Calculated properties

According to DFT (PBEsol), Sr4AuCd3 (Pmm2) (remark: doubtful: it relaxed to a cell whose proportions differ from the given one's by over 8%) has a formation energy of -0.4 eV per atom.
At the SevenNet-l3i5 (machine-learned potential) level, Ni₅AuIn₂ (I4/mmm) (constrained to the CoNi₅In₂ lattice) shows a G_VRH of 61.46 GPa, an E_VRH of 167.4 GPa, a c11 of 327.8 GPa, a c12 of 115.8 GPa, a c13 of 172.2 GPa and a c33 of 242.7 GPa.
According to hybrid DFT (HSE06), SrRuO₃ (SRO) (P6₃mc) (at a pressure of 5 GPa) has an electronic DOS in a window of about ±0.2 eV centered on the Fermi energy of 0.460 states/eV per atom.
According to DFT (r2SCAN), In₂Ga₅As₅Sb₂ (R3m) has a length of lattice vector a of 4.196 Å, a c lattice constant of 72.01 Å, a ρ of 5.427 g/cm3 and a ⟨d_NN⟩ of 2.514 Å.
According to PET-MAD-S 1.6 (machine-learned potential), Zr₄NbCN₄ (R3m) (+2.4% isotropic strain within the (0001) plane) has a cell volume per atom of 12 A^3/atom.
At the GFN1-xTB (tight binding) level, ordered In₀.₈Al₀.₂P (I-4m2) shows a c44 of 34.64 GPa, a Poisson's ratio from the Hill-averaged bulk and shear moduli of 0.329, an empirically predicted hardness H_V of 4.035 GPa, a longitudinal acoustic velocity (polycrystalline average) of 5.002 km/s, a speed of sound (shear waves, polycrystal) of 2.524 km/s and a Debye temperature from elastic constants of 286.7 K.
According to DFT (r2SCAN), ordered Hg₀.₄Mg₀.₆S₀.₈Se₀.₂ (I-4m2) has a calculated minimum vertical band gap of 1.743 eV.
According to DFT (PBEsol), Ru₂CoAgAl₆ (Amm2) has a cell volume per atom of 14 A^3/atom.
According to DFT (PBEsol), FrHgCu₂S₂ (C2/m) (constrained to the FrAuCu₂S₂ lattice) has a ⟨d_NN⟩ of 2.421 Å and a Hg-site bond length averaged over the 2 nearest neighbours of 2.721 Å.
At the MS-PBEl level, NpIr₂Si₂ (P4/nmm) (under uniaxial strain of +0.75% in the [001] direction) (remark: not the ground state) shows a total magnetic moment per atom of 0.7 μ_B/atom.
At the DFT (r2SCAN) level, Zr₅N₄ (R-3m) shows an electronic DOS in a window of about ±0.2 eV centered on the Fermi energy of 0.476 states/eV per atom.
At the DFT (r2SCAN) level, LiYTi2O6 (R3) (-0.5% uniaxial strain along [11-20]) shows a strain energy of 0.197 meV per atom and a uniaxial tensile stress (negative in compression) of -0.968 GPa.
At the PET-OMAD-S (machine-learned potential) level, Na2Cd2AsP (P-4m2) shows a cell volume per atom of 22 A^3/atom.
At the LAK level, Ru3Pd3Al5Sn (Cmm2) (remark: doubtful: it includes the strain energy of another functional's geometry) shows a formation energy of -0.7 eV per atom.
According to hybrid DFT (HSE06), W₂Co₃Cu (R-3m) has a calculated bandgap energy of 0.0 eV.
According to DD-RSH-CAM, BaSiS3 (C2/m) has a calculated minimum vertical band gap of 4.877 eV.
According to PBEsol+DMFT, LaPdAl (Pnma) has a calculated bandgap energy of 0.0 eV.
At the DFT (PBEsol) level, Al₅B₂P₂As₅ (R3m) (+3% isotropic strain within the (0001) plane) shows a calculated minimum vertical band gap of 0.263 eV.
According to PET-OMat-S (machine-learned potential), CrTiF₆ (R-3) (remark: doubtful: it relaxed to a cell whose proportions differ from the given one's by over 8%) has a lowest optical-branch frequency at the BZ center (negative for an imaginary mode) of -235.0 cm⁻¹.
At the DD-RSH-CAM level, K₂CdSnI₆ (R3) shows a calculated minimum vertical band gap of 2.795 eV.
According to PET-OMat-S (machine-learned potential), Hf₄Ru₃Co (Pmmm) has a lowest optical-branch frequency at the BZ center (negative for an imaginary mode) of 73.59 cm⁻¹.
According to BEEF-vdW, Mn₅Co₆Al (Cmmm) has an electronic DOS in a window of about ±0.4 eV centered on the Fermi energy of 0.713 states/eV per atom, a spin polarisation in the vicinity of the Fermi level of 74.88 % and a maximum site-projected spin moment of 2.773 Bohr magnetons.
According to GW (G0W0 from PBEsol), ordered Sn₀.₅GeSi₁.₅N₄ (Cc) has a calculated minimum vertical band gap of 4.324 eV.
At the r2SCAN+rVV10 level, Bi₂TeO₆ (Cmce) shows a hole eff. mass (directional harmonic avg.) of 2.702 mₑ and a median of the optical transition energies of 7.272 eV.
According to GW (G0W0 from HSE06), SrCu₂SiS₄ (I-42m) has a calculated minimum vertical band gap of 2.726 eV and a median of the optical transition energies of 7.420 eV. As measured, SrCu2SiS4 (P31) has a smallest direct gap of 3.4 eV (powder, diffuse reflectance).
According to hybrid DFT (HSE06), Ga₂S₃ (gallium sesquisulfide) (Cm) has a length of lattice vector a of 16.17 Å, a b-axis length of 3.680 Å, a c lattice constant of 9.003 Å, a ρ of 3.214 g/cm3, a ⟨d_NN⟩ of 2.237 Å and a β angle of the conventional unit cell of 114.7 °. Experimentally, Ga2S3 (Cc) has a density of 3.7 g/cm³.
According to MACE-MPA-0 (machine-learned potential), Ta₂WMo₆ (C2/m) (under uniaxial strain of -1% in the [001] direction) has a cell volume per atom of 16 A^3/atom.
At the hybrid DFT (HSE06) level, ordered Cd₀.₅Zn₀.₅Se₀.₈₇₅Te₀.₁₂₅ (Pmm2) shows a cell volume per atom of 27 A^3/atom.
According to RPA@r2SCAN, Pd₂Sn₃ (P-3m1) has a formation energy of -0.3 eV per atom.
According to DFT-LDA, trigonal barium disilicide (under uniaxial strain of -1% in the [1-100] direction) has a cell volume per atom of 24 A^3/atom. In the lab, unstrained BaSi2 (P-3m1) shows a volume of 25.20 Å³/atom (diffraction).
At the DFT (PBEsol) level, VNi₅Cu₂ (I4/mmm) (+1.2% isotropic strain within the (001) plane) shows a cell volume per atom of 11 A^3/atom.
According to DFT (r2SCAN), Au₂GaPb₂ (Cmc2₁) (under uniaxial strain of -0.75% in the [100] direction) has a cell volume per atom of 26 A^3/atom.